compound  space group  case  functional  result  observed
tetragonal CaMgZn<sub>2</sub>Cd  No. 119  -  rVV10  formation energy -0.2 eV atom⁻¹  -
rhombohedral Pd<sub>3</sub>InSnSe<sub>2</sub>  No. 166  -  HSE  formation energy -0.6 eV atom⁻¹  -
tetragonal CGe<sub>2</sub>Si<sub>5</sub>  No. 121  shear strain of +2.25% between the [110] and [001] directions  GW (G0W0@HSE06)  theoretical electronic band gap 0.9 eV  -
rutile GeO2  P42/mnm  +3% shear strain between [001] and [110]  SOGGA11  static ε<sub>r</sub> 15  unstrained GeO2 (P42/mnm): static permittivity 14.5 (single crystal, in the basal plane, infrared reflectance)